compound; space group; case; functional; remark; result; experimental value
BaLaPd4As4; C2/m; -; GGA-PBEsol; -; DOS within ~0.2 eV of E_F 0.387 states/eV per atom; -
LiCaGaAs₂; P3m1; biaxially strained by -2.4% in the (0001) plane; GGA-PBE; -; average volume per atom 21.2 Å3/atom; -
GeSi₂O₆; C222; pressure: 9 GPa; GGA-PBEsol; -; ΔV/V_0 -7.479 %; -
manganese diboride (MnB₂); P6/mmm; +1.6% biaxial strain parallel to (0001), zero out-of-plane strain; r²SCAN; -; "DOS within ~0.4 eV of E_F 0.136 states/eV per atom; highest spin magnetic moment among all atomic sites 2.905 Bohr magnetons"; unstrained MnB2 (P6/mmm): ordered moment 2.6 μB (powder, for Mn, neutron diffraction)
iron(III) tantalate (FeTaO₄); F222; -; MACE-MPA-0 (machine-learned potential); -; θ_D^el 440.8 K; -
TiGeO₄; Cmmm; biaxially strained by -1.6% in the (001) plane; rigid-ion Morse (force field); -; "total energy per atom referenced to zero strain 7.695 meV/atom; average in-plane stress (σ_xx + σ_yy)/2 (tensile > 0) -7.989 GPa"; -
GaAlNAs; P3m1; constrained to the GaAlNP lattice; HSE; -; theoretical energy gap 0.00 eV; -
Co₂Cu; P-3m1; biaxially strained by +2% in the (0001) plane; GGA-PBE; -; "DOS within ~0.2 eV of E_F 0.714 states/eV per atom; mean Fermi speed 3.802 10⁵ m/s; electron spin polarization in an energy window around E_F -54.07 %; highest spin magnetic moment among all atomic sites 1.630 Bohr magnetons"; -
HfTiGe₂Si₂; F222; biaxially strained by -1.2% in the (001) plane; GGA-PBE; -; theoretical energy gap 0.00 eV; -
Ti₃Mn₃InP; Amm2; -; PET-OMat-S (machine-learned potential); without LO-TO splitting; ω_max(Γ) 383 cm^-1; -
ordered Sc₀.₅Ga₀.₅N; R-3m; uniaxial [11-20] strain of +3%; DFT-LDA; -; hole effective mass m_h* harmonically averaged over directions 0.648 m0; -
BiNbTe₄; P-6m2; -; PBE+D3(BJ); -; formation energy per atom -0.15 eV atom⁻¹; -
Pb₂Cd₃S₄Se; Imm2; -; PET-MAD-S 1.6+D3(BJ) (machine-learned potential); -; average volume per atom 29.3 Å3/atom; -
Mg₂Ag₃In₃; P-6m2; -; GGA-PBE; -; "a 6.370 Å; cell length c 4.775 Å; mass density 7.093 g cm⁻³; nearest-neighbor distance averaged over all atoms 2.998 Å"; -
MnCoNi₆; Pmm2; uniaxial [010] strain of -1%; MACE-MPA-0 (machine-learned potential); -; "total energy per atom referenced to zero strain 0.890 meV/atom; uniaxial stress (tension positive) -2.612 GPa"; -
KFeHf₂O₆; Amm2; -; MACE-MPA-0 (machine-learned potential); "not the ground state; without LO-TO splitting"; ω_max(Γ) 750 cm^-1; -